Simulation summary

SrSn2Se3 (space group P-3m1) was studied in r2SCAN meta-GGA, where its r2SCAN-calculated gap in the absence of spin-orbit effects equals 0.61 eV.
ZnSbF5 (space group Cc) was studied in r2SCAN meta-GGA, where its r2SCAN-calculated gap in the absence of spin-orbit effects equals 4.44 eV.
K3Al2P3 (space group P2_1/m) was studied in r2SCAN meta-GGA, where its r2SCAN-calculated gap in the absence of spin-orbit effects equals 2.17 eV.
Within r2SCAN meta-GGA, NaGa(SeO4)2 (space group C2/m) is found to have a r2SCAN-calculated gap in the absence of spin-orbit effects of 3.48 eV.
AsSeI (space group P2_1/c) was studied in r2SCAN meta-GGA, where its r2SCAN-calculated gap in the absence of spin-orbit effects equals 1.60 eV.
Within r2SCAN meta-GGA, ordered Cs0.25Rb0.75Cl (space group Pm-3m) is found to have a r2SCAN-calculated gap in the absence of spin-orbit effects of 5.39 eV.
Within r2SCAN meta-GGA, Ag3VO4 (space group P-43n) is found to have a r2SCAN-calculated gap in the absence of spin-orbit effects of 1.06 eV.
Tl4AtCl3 (space group Cmmm) was studied in r2SCAN meta-GGA, where its r2SCAN-calculated gap in the absence of spin-orbit effects equals 2.05 eV.
Within r2SCAN meta-GGA, KAuSe2 (space group P4/mbm) is found to have a r2SCAN-calculated gap in the absence of spin-orbit effects of 0.98 eV.
Ag2In2SnS6 (space group C2/m) was studied in r2SCAN meta-GGA, where its r2SCAN-calculated gap in the absence of spin-orbit effects equals 1.03 eV.
Within r2SCAN meta-GGA, Sr3PbCl8 (space group I4/mmm) is found to have a r2SCAN-calculated gap in the absence of spin-orbit effects of 4.82 eV.
Within r2SCAN meta-GGA, Ca4SbI5 (space group C2/m) is found to have a r2SCAN-calculated gap in the absence of spin-orbit effects of 1.79 eV.
HgIF (space group P2_1/m) was studied in r2SCAN meta-GGA, where its r2SCAN-calculated gap in the absence of spin-orbit effects equals 1.16 eV.
Experiment gives Ag2SnTe3 (phase not stated) a band gap of 0.08 eV (thermal gap, transport). Within r2SCAN meta-GGA, Ag2SnTe3 (space group Cmc2_1) is found to have a r2SCAN-calculated gap in the absence of spin-orbit effects of 0.26 eV.
GaAtBr (space group P1) was studied in r2SCAN meta-GGA, where its r2SCAN-calculated gap in the absence of spin-orbit effects equals 1.91 eV.
KNa3F4 (space group Cmmm) was studied in r2SCAN meta-GGA, where its r2SCAN-calculated gap in the absence of spin-orbit effects equals 6.87 eV.
Within r2SCAN meta-GGA, Mg2Ga2SeS4 (space group P-3m1) is found to have a r2SCAN-calculated gap in the absence of spin-orbit effects of 0.91 eV.
AgGe2BO6 (space group C2/c) was studied in r2SCAN meta-GGA, where its r2SCAN-calculated gap in the absence of spin-orbit effects equals 2.24 eV.
Within r2SCAN meta-GGA, strontium orthosilicate (space group Fddd) is found to have a r2SCAN-calculated gap in the absence of spin-orbit effects of 4.65 eV.
When Ca3WO6 (P21/c) is measured, the band gap is 3.6 eV (powder, diffuse reflectance). Within r2SCAN meta-GGA, Ca3WO6 (space group R-3) is found to have a r2SCAN-calculated gap in the absence of spin-orbit effects of 3.81 eV.
AlTeBr (space group C2/m) was studied in r2SCAN meta-GGA, where its r2SCAN-calculated gap in the absence of spin-orbit effects equals 2.57 eV.
Within r2SCAN meta-GGA, Ti2Sn3O10 (space group Cmm2) is found to have a r2SCAN-calculated gap in the absence of spin-orbit effects of 2.34 eV.
Within r2SCAN meta-GGA, C24H26Br2Si2 (space group P-1) is found to have a r2SCAN-calculated gap in the absence of spin-orbit effects of 2.32 eV.
Within r2SCAN meta-GGA, K2CeMgS4 (space group P2/m) is found to have a r2SCAN-calculated gap in the absence of spin-orbit effects of 1.35 eV.